With GGA-PBE, we obtain for a (111) slab of c-Si (film thickness: 12.6 Å, termination: H) an electron affinity of 3.8 eV.
Calculations on a (010) slab of Ti2SnGeO8 (Immm) (9.8 Å thick film) with PBE0 yield an ionization potential of 9.0 eV.
Calculations on NaLiNb2O6 (R3) with MACE-MPA-0 (machine-learned potential) yield a bulk modulus of 87 GPa.
Calculations on a freestanding sheet of W2S3Se with revPBE (remark: doubtful) yield an electron affinity of 3.3 eV.
Calculations on a (001) slab of FeCo3 (P2/m) (8.1 Å thick film) with GGA-PBE yield a density of states within about 0.2 eV of the Fermi level of 1.066 states/eV per atom, a spin polarisation near the Fermi level of -66.13 % and a largest spin moment on one atom of 2.679 μB.
With DFT-LDA, we obtain for a (001) slab of Co2Al5 (C2/m) (11.9 Å thick film) a work function of 4.1 eV.
Calculations on a freestanding sheet of 2H-SnS2 (P-3m1) (2-layer) with r²SCAN+D3(BJ) yield a theoretical band gap of 1.9 eV. In experiments on SnS2 (P-3m1), the band gap is 2.27 eV (monolayer).
With GGA-PBE, we obtain for a (11-20) slab of InGaSb2 (P3m1) (4.5 Å thick film) an electron affinity of 3.7 eV.
Calculations on MgZnSn2O6 (R3) with MACE-MPA-0 (machine-learned potential) yield a volume of 12 Å³ per atom.
With GGA-PBEsol, we obtain for the (0001) surface of InCu3O2 (R-3m) (6.5 Å film) an electron affinity of 3.9 eV.
With PW91, we obtain for Hf2InC MAX phase (P63/mmc) a density of states within about 0.4 eV of the Fermi level of 0.278 states/eV per atom.
Calculations on a sheet of alpha-GeSe (Pnma) (2 layers) with HSE06@PBE yield an electron affinity of 3.3 eV. Measurements on GeSe (Pnma) find an electron affinity of 4.27 eV (ionisation energy less the band gap).
With GGA-PBEsol, we obtain for Bi incorporated on the Ca sublattice (next to 2 Se and 4 Te) in Ca4Te3Se (Pm-3m) (with 12.5% bismuth) a lattice constant a of 6.243 Å, a mean distance from the doped site to its 6 nearest neighbours of 3.186 Å and a change in volume per atom of 1.875 %.
With r²SCAN+rVV10, we obtain for a (111) slab of Co (Fd-3m) (5.6 Å thick film) a work function of 5.0 eV. Experimentally, Co (phase not stated) has a work function of 5 eV (clean surface in vacuum).
With PW91, we obtain for a (110) slab of IrCo2Ni (Pmmm) (6.3 Å thick film) (remark: not the ground state) a work function of 4.9 eV.
With r²SCAN, we obtain for AgCuIn4 (I422) a density of states within about 0.4 eV of the Fermi level of 0.373 states/eV per atom.
With GGA-PBE, we obtain for In2AlSb3 (I-4m2) a volume of 34 Å³ per atom.
With r²SCAN, we obtain for I incorporated on the Se sublattice (site 3 of 3) in a sheet of W2MoS3Se3 (with 16.7% iodine) a net spin moment of the cell of 1 μB and a largest spin moment on one atom of 0.669 μB.
Calculations on a neutral Bi-on-Ge antisite defect in GeBi2Te4 (R-3m) (28-atom supercell, referenced to the pure elements) with optB88-vdW yield a defect formation energy of 0.3 eV.
With GGA-PBE, we obtain for a (001) slab of Na4IrO4 (I4/m) (9.5 Å thick film) a work function of 3.4 eV.
With GGA-PBEsol, we obtain for Ti4Co7Ge6 (Im-3m) a density of states within about 0.4 eV of the Fermi level of 0.664 states/eV per atom.
With optB88-vdW, we obtain for a (001) slab of C54 TiGe2 (Fddd) (10.9 Å thick film) (remark: doubtful: it includes the strain energy of another functional's geometry) a surface energy of 1.5 J/m².
With r²SCAN+rVV10, we obtain for SnGe2Sb2Te6 (Cm) a density of states within about 0.4 eV of the Fermi level of 0.167 states/eV per atom.
Calculations on a (010) slab of Al2GeSiO7 (Cm) (3.9 Å thick film) with GGA-PBEsol yield an electron affinity of 4.5 eV.
With HSE06@PBE, we obtain for a (11-20) slab of CdZnTe2 (P3m1) (4.5 Å thick film) a theoretical smallest direct gap of 3.118 eV.
With GGA-PBEsol, we obtain for Ba3TiMoO8 (R3m) a volume of 16 Å³ per atom.
With GGA-PBE, we obtain for Zr substituting for Nb in KNbCl6 (P21) (1 in 4) a theoretical widest gap near the Fermi level of 2.026 eV and a theoretical gap between filled and empty levels of 0.000 eV.
Calculations on the (11-20) surface of anti-CdCl2-type Cs2O (R-3m) (18.6 Å film) with TPSS yield an electron affinity of 1.0 eV. Measurements on Cs2O (R-3m) find an electron affinity of 0.6 eV (approximate).
Calculations on In4As3Sb (I-42m) with GFN1-xTB (tight binding) yield a highest zone-centre vibration of the computed cell of 223.3 cm⁻¹.
With PBE+D4, we obtain for a (11-20) slab of In2PAs (R3m) (4.3 Å thick film) (remark: doubtful: it includes the strain energy of another functional's geometry) a surface energy of 0.6 J/m².
Calculations on PuNi3-type ThFe3 (R-3m) with r²SCAN yield a lattice constant a of 5.194 Å and a lattice constant c of 25.25 Å. In experiments on it, a = 5.22, c = 24.96 Å (PuNi3 type).
With PBE+D3(BJ), we obtain for a sheet of Ga2SeS (P3m1) (2 layers) a theoretical smallest direct gap of 1.718 eV.